Within WC, body-centered tetragonal tin [I4/mmm, tetragonal] is found to have an average volume per atom of 26.5 Å³ per atom. As measured, it has a volume of 29.51 Å³/atom (diffraction).

Within PBE, orthorhombic B4PAs2Sb [Pmm2, orthorhombic] is found to have a heat of formation of 0.03 eV atom⁻¹.